DFT results

Formula  Symmetry  Theory  Result  experiment
n = 2 Ruddlesden–Popper Sr3Ti2O7  -  revPBE  a-axis length 3.962 Å; c lattice constant 20.609 Å  a = 3.899, c = 20.31 Å (X-ray and neutron powder diffraction)
dicobalt boride  I4/mcm  HSE06  a-axis length 5.135 Å; c lattice constant 4.145 Å  a = 5.016, c = 4.221 Å (C16 type)
Ca3WO6  P21/c  BEEF-vdW  a-axis length 5.596 Å; lattice constant b 5.869 Å; c lattice constant 9.832 Å; β 124.52 °  a = 5.54, b = 5.79 Å (powder XRD, on the paper's own axes)
NaCl-type terbium(III) nitride  -  LAK  a-axis length 4.967 Å  a = 4.933 Å (NaCl type)
Zn3In2S6  P3m1  LAK  a-axis length 3.930 Å; c lattice constant 18.433 Å  a = 3.87, c = 18.9 Å (diffraction)
spinel cobalt(II,III) sulfide  -  r²SCANh  a-axis length 9.516 Å  a = 9.435 Å (D7_2)
Li2MoO4  R-3  r²SCANh  a-axis length 14.283 Å; c lattice constant 9.517 Å  a = 14.33, c = 9.584 Å
palladium  -  r²SCAN+rVV10  a-axis length 3.894 Å  a = 3.89 Å (fcc, 298 K)
MnI2  P-3m1  SCAN  a-axis length 4.142 Å; c lattice constant 7.050 Å  a = 4.16 Å
bismuth tellurium chloride  P63mc  RPBE  a-axis length 4.366 Å; c lattice constant 15.870 Å  a = 4.245, c = 12.399 Å (hexagonal layered low-pressure phase, single crystal, single-crystal XRD)
ZnSc2S4 thiospinel  -  HSE06  a-axis length 10.510 Å  a = 10.483 Å (spinel)
C40 chromium disilicide  -  PBE  a-axis length 4.407 Å; c lattice constant 6.362 Å  a = 4.428, c = 6.369 Å (hexagonal C40)
Hg3AsS4Cl  P63mc  revTPSS  a-axis length 7.495 Å; c lattice constant 9.239 Å  a = 7.45, c = 9.022 Å (single crystal, 293 K, single-crystal X-ray diffraction)
FeSb2O4  P42/mbc  HSE06  a-axis length 8.712 Å; c lattice constant 5.921 Å  a = 8.592, c = 5.905 Å (Pb3O4 type)
C15 HoIr2  -  optB88-vdW  a-axis length 7.556 Å  a = 7.503 Å (diffraction)
Be2SiO4  R-3  r2SCAN  a-axis length 12.476 Å; c lattice constant 8.250 Å  a = 12.47, c = 8.25 Å (diffraction)